Calculated properties

With DFT-LDA, we obtain for HfO<sub>9</sub>Sr<sub>3</sub>TiZr (space group Amm2) (at p = 10 GPa) an average volume per atom of 12.3 Å³/atom.
With DFT-LDA, we obtain for GeSnTe<sub>4</sub> (space group Cmc2<sub>1</sub>) ((010) biaxial strain, ε = -0.75%) an average volume per atom of 29.5 Å³/atom.
With DFT (PBE), we obtain for alpha-quartz-type carbon dioxide (at p = 5 GPa) an average volume per atom of 7.2 Å³/atom. Experimentally, CO2 (Pa-3) at ambient pressure has a volume of 14.82 Å³/atom (150 K, diffraction).
Calculations on HfSiW (space group P3m1) with r2SCAN meta-GGA yield an average volume per atom of 17.8 Å³/atom.
With PET-OMAD-S (machine-learned potential), we obtain for CdHgS<sub>2</sub> (space group P3m1) ((0001) biaxial strain, ε = -0.75%) an average volume per atom of 24.8 Å³/atom.
With DFT-LDA, we obtain for phosphorus (P) (space group Cmce) an average volume per atom of 17.3 Å³/atom. Experimentally, it has a volume of 19.03 Å³/atom (293 K, diffraction).
Calculations on AlAsGaN (space group Pmm2) ([001] axis strained uniaxially by -3%) with PBE+D3(BJ) yield an average volume per atom of 16.1 Å³/atom.
Calculations on W2MoSi6 (space group C222) (+0.5% biaxial strain in the (010) plane) with DFT (PBEsol) yield an average volume per atom of 13.4 Å³/atom.
With DFT-LDA, we obtain for AlP<sub>2</sub>Sc (space group P3m1) (at p = 1 GPa) an average volume per atom of 22.1 Å³/atom.
Calculations on GaIn<sub>3</sub>SSe<sub>3</sub> (space group P3m1) ((0001) biaxial strain, ε = -3%) with PET-MAD-S 1.6+D3(BJ) (machine-learned potential) yield an average volume per atom of 26.1 Å³/atom.
With DFT (PBEsol), we obtain for Ag<sub>3</sub>Mn (space group Pmm2) an average volume per atom of 16.2 Å³/atom.
With DFT (PBE), we obtain for CoFe<sub>2</sub>Ni (space group P4/mmm) ((001) biaxial strain, ε = -2.25%) an average volume per atom of 11.5 Å³/atom.
With DFT (PBE), we obtain for BiMg<sub>2</sub> (space group P6/mmm) an average volume per atom of 26.2 Å³/atom.
With PET-MAD-S 1.6 (machine-learned potential), we obtain for barium orthogermanate (Ba<sub>2</sub>GeO<sub>4</sub>) (space group I4/mmm) an average volume per atom of 14.9 Å³/atom.
With DFT (PBE), we obtain for S<sub>3</sub>TeZn<sub>4</sub> (space group Cm) (at p = 2 GPa) an average volume per atom of 21.7 Å³/atom.
With SevenNet-l3i5 (machine-learned potential), we obtain for Ge<sub>2</sub>STe (space group P4/mmm) an average volume per atom of 24.0 Å³/atom.
With DFT (PBE), we obtain for Hf2NbMoN4 (space group P-6m2) an average volume per atom of 11.1 Å³/atom.
Calculations on sulvanite Cu3VS4 (space group P-43m) with DFT (PBEsol) yield an average volume per atom of 19.0 Å³/atom. In experiments on Cu3VS4 (P-43m), the volume is 19.59 Å³/atom (diffraction).
With DFT (PBE), we obtain for AlGa<sub>3</sub>N<sub>2</sub>Sb<sub>2</sub> (space group Pmm2) an average volume per atom of 19.2 Å³/atom.
With vdW-DF-C09, we obtain for WO3 (space group Pm-3m) (-2% uniaxial strain along [110]) an average volume per atom of 13.8 Å³/atom. As measured, unstrained WO3 (P21/c) has a volume of 13.22 Å³/atom (diffraction).
With PET-MAD-S 1.6 (machine-learned potential), we obtain for IrNiPt<sub>2</sub>Si<sub>4</sub> (space group Pm) an average volume per atom of 14.1 Å³/atom.
Calculations on GeS<sub>2</sub>Se<sub>4</sub>Sn<sub>2</sub> (space group P3m1) with rev-vdW-DF2 yield an average volume per atom of 24.1 Å³/atom.
With PW91, we obtain for ScGaN2 (space group P3m1) an average volume per atom of 13.3 Å³/atom.
With PET-OMat-S (machine-learned potential), we obtain for zinc silicon nitride (ZnSiN<sub>2</sub>) (space group R3m) an average volume per atom of 10.8 Å³/atom.
Calculations on WMoIrCoCu4 (space group Amm2) (+1% biaxial strain in the (001) plane) with r2SCAN meta-GGA yield an average volume per atom of 13.0 Å³/atom.
Calculations on Cu2Co3 (space group P-3m1) with DFT (PBE) yield an average volume per atom of 12.7 Å³/atom.
With SevenNet-l3i5+D3(BJ) (machine-learned potential), we obtain for NaLiS2 (space group P63/mmc) (+1.5% biaxial strain in the (0001) plane) an average volume per atom of 18.8 Å³/atom.
Calculations on BaO<sub>6</sub>Ru<sub>2</sub>Sr (space group Amm2) with SevenNet-l3i5 (machine-learned potential) yield an average volume per atom of 13.1 Å³/atom.
With rev-vdW-DF2, we obtain for manganese phosphorus trisulfide (MnPS<sub>3</sub>) (space group C2/m) ([010] axis strained uniaxially by +1.5%) an average volume per atom of 20.1 Å³/atom.
With MACE-MPA-0 (machine-learned potential), we obtain for O<sub>6</sub>PbSnSrTi (space group Pmm2) ((001) biaxial strain, ε = -3%) an average volume per atom of 13.5 Å³/atom.
With DFT (PBE), we obtain for NiPdSi<sub>2</sub> (space group P2<sub>1</sub>/m) an average volume per atom of 13.7 Å³/atom.
Calculations on MoReS<sub>2</sub>Te<sub>2</sub> (space group P-6m2) with rev-vdW-DF2 yield an average volume per atom of 21.6 Å³/atom.